Calculated properties

| formula | space group | case | functional | remark | result | measured |
|---|---|---|---|---|---|---|
| TiSn3S7Se | P3m1, No. 156 | - | r2SCAN+rVV10 | - | theoretical smallest direct gap 0.502 eV | - |
| Sn2AsF | Pmn21 | - | GW (G0W0 from PBEsol) | - | theoretical smallest direct gap 1.069 eV | - |
| MnFeNi2 | Imm2 | - | GGA-PBEsol | - | magnetic moment 0.00 μB per atom | - |
| Sn3PbS2Se2 | - | nanosheet, under an in-plane biaxial strain of +1.5% | GGA-PBEsol | - | theoretical smallest direct gap 1.157 eV | - |
| Nb3Ta3Al2 | Pmm2 | on the lattice of Nb3Mo3Al2 | GGA-PBEsol | - | theoretical band gap 0.00 eV | - |
| Na2Si2O5 | Ccc2, No. 37 | ε_biax = +0.5% in the (001) plane | r²SCAN | - | longest distance from O to its first shell of neighbours 1.648 Å; strain normal to the (001) plane -0.311 % | - |
| double perovskite Ca2NiWO6 | - | - | PBE+U | - | formation energy -2.64 eV per atom | - |
| TaVAsP | Imm2, No. 44 | - | optB88-vdW | doubtful: it includes the strain energy of another functional's geometry | formation energy -0.61 eV per atom | - |
| MgZrCSe | P3m1, No. 156 | - | PET-OMAD-S+D3(BJ) (machine-learned potential) | - | shear modulus (Hill average) 13.81 GPa; Young's modulus (Hill average) 37.93 GPa; elastic constant C11 65.00 GPa; elastic constant C12 31.64 GPa; elastic constant C13 43.23 GPa; elastic constant C33 98.35 GPa | - |
| IrPt | P4/mmm, No. 123 | - | r²SCAN | without LO-TO splitting | highest zone-center phonon 189 cm⁻¹ | - |
| SnGeSi2O8 | Imm2, No. 44 | pressurized to 15 GPa | GGA-PBEsol | - | hole mass (harmonic mean over directions) 1.251 m_e | - |
| Cd4Zn2SeS5 | P3m1 | - | HSE06@PBE | - | theoretical smallest direct gap 1.603 eV | - |
| W6CoPt | P4/mmm, No. 123 | - | MACE-MPA-0 (machine-learned potential) | - | bulk modulus 262 GPa | - |
| hexagonal CsMgCl3 | P6_3/mmc, No. 194 | ε_biax = -1.2% in the (0001) plane | GGA-PBE | - | lattice constant a 7.358 Å; lattice constant c 6.271 Å; density 2.977 g/cm³; mean distance to the nearest neighbour 2.750 Å; shortest distance from Cs to its first shell of neighbours 3.682 Å; longest distance from Cs to its first shell of neighbours 3.876 Å | unstrained CsMgCl3 (P63/mmc): a = 7.269, c = 6.187 Å; unstrained CsMgCl3 (hexagonal, CsNiCl3 type, P63/mmc): density = 3.09 g/cm³ (single crystal, X-ray density) |
| CuZr | Cm, No. 8 | ε_biax = +3% in the (010) plane | GGA-PBEsol | - | longest distance from Zr to its first shell of neighbours 3.370 Å; strain normal to the (010) plane -3.091 % | - |
| LaMnGa2 | P4/mmm, No. 123 | - | GGA-PBE | - | density of states within about 0.2 eV of the Fermi level 0.814 states/eV per atom; mean Fermi velocity 3.056 10⁵ m/s; spin polarisation near the Fermi level -35.49 %; largest spin moment on one atom 3.064 μB | - |
| Rb2Zn3N2Te | P6/mmm | - | LDA | - | volume 25.7 Å³ per atom | - |
| S | P3_221, No. 154 | - | PET-OMAD-S (machine-learned potential) | doubtful: it includes the strain energy of another functional's geometry | energy relative to the Pm-3m structure -397.4 meV/atom | - |
| D019 Ti3Ga | P63/mmc | -0.75% biaxial strain in the (0001) plane | r²SCAN | - | theoretical band gap 0.00 eV | - |
| HfWTe8 | P422, No. 89 | (001) biaxial strain, ε∥ = -2.25%, ε⊥ = 0 | GGA-PBE | doubtful | energy relative to the unstrained cell 9.541 meV/atom | - |
| LiAgH3 | R3c | - | PBE+D4 | - | volume 9.3 Å³ per atom | - |
| Ge2ZrTiO6 | Pmm2 | - | GGA-PBEsol | doubtful | hole mass (harmonic mean over directions) 0.636 m_e | - |
| MgHgF4 | Cmmm | +1.6% biaxial strain in the (100) plane | WC | - | theoretical band gap 1.94 eV | - |
| InP | P-6m2, No. 187 | - | GFN1-xTB (tight binding) | - | volume 20.8 Å³ per atom | InP (F-43m): volume = 25.03 Å³/atom (diffraction) |
| MoVS2Se2 | P3m1, No. 156 | ε_biax = +3% in the (0001) plane | LDA | - | largest spin moment on one atom 0.765 μB | - |
| NaLiTa2O6 | Pmm2, No. 25 | - | MACE-MPA-0 (machine-learned potential) | without LO-TO splitting | highest zone-center phonon 876 cm⁻¹ | - |
| ordered Ga0.5Al0.5N | P3m1, No. 156 | (0001) biaxial strain, ε∥ = +2.25%, ε⊥ = 0 | GGA-PBE | - | static dielectric constant 10.3 | - |
| MoPtS3Se | Pm | - | r2SCAN+rVV10 | - | density of states within about 0.2 eV of the Fermi level 0.193 states/eV per atom; largest spin moment on one atom 0.055 μB | - |
| HfZrTi2O8 | C222 | - | r²SCAN | - | lattice constant a 5.507 Å; lattice constant b 10.11 Å; lattice constant c 5.507 Å; density 5.343 g/cm³; mean distance to the nearest neighbour 1.985 Å | - |
| wurtzite CdTe | P63mc | - | GGA-PBE | - | theoretical band gap 0.59 eV | CdTe (P63mc): band gap = 1.47 eV (film, UV-Vis absorption) |
| zinc-blende GaSb | F-43m, No. 216 | ε = +1.6% along [001], all other strain components zero | GGA-PBE | without LO-TO splitting | highest zone-center phonon 214 cm⁻¹ | unstrained GaSb (zinc blende, F-43m): highest zone-centre phonon = 225.6 cm⁻¹ (Raman scattering) |
| rock-salt ScS | Fm-3m, No. 225 | ε_biax = +4.5% in the (111) plane | GGA-PBEsol | - | volume 17.8 Å³ per atom | unstrained ScS (Fm-3m): volume = 17.23 Å³/atom (diffraction) |